ordered Ba0.75Sr0.25 (11-20) surface (space group P-6m2, No. 187), 4.3 Å thick film by HSE06 hybrid DFT -> theoretical band-gap energy 0.00 eV
Fe2Al (space group P-3m1), (0001) surface, 10.2 Å film by DFT-LDA -> theoretical band-gap energy 0.00 eV
Sc3Te2S2 (space group C2/m) by r2SCAN meta-GGA -> theoretical band-gap energy 0.00 eV
Fe2Co (1 1 0) surface (space group I4/mmm, No. 139), 7.9 Å thick film by HSE06 hybrid DFT -> theoretical band-gap energy 0.00 eV
MgYNiCu (space group F-43m), (110) surface, 11.4 Å film by r2SCAN+rVV10 -> theoretical band-gap energy 0.00 eV
211 MAX phase Ta2AlC (10-10) surface, 5.3 Å thick film by HSEsol+SOC -> theoretical band-gap energy 0.00 eV [observed: bulk Ta2AlC (211 MAX phase, P63/mmc): band gap = 0 eV (a metal, no gap)]
Sc5Bi4Te (1 0 0) surface (space group I4/m, No. 87), 9.3 Å thick film by HISS -> theoretical band-gap energy 0.00 eV
half-Heusler TiNiGe (space group F-43m) by DFT-LDA -> theoretical band-gap energy 0.67 eV
antimony oxysulfide (1 1 0) surface (space group Cmc2_1, No. 36), 7.4 Å thick film by r2SCAN meta-GGA -> theoretical band-gap energy 2.43 eV
boron nitride (space group P-6m2, No. 187) by DD-PBE0 -> theoretical band-gap energy 6.27 eV [observed: optical gap = 6.04 eV (deep-UV cryogenic micro-photoluminescence of the exciton)]
Pd8AgTe2 (1 1 0) surface (space group C2/m, No. 12), 7.8 Å thick film by HSE06 hybrid DFT -> theoretical band-gap energy 0.00 eV
Au4Si (1 1 0) surface (space group I-42m, No. 121), 12.0 Å thick film by r2SCAN meta-GGA -> theoretical band-gap energy 0.00 eV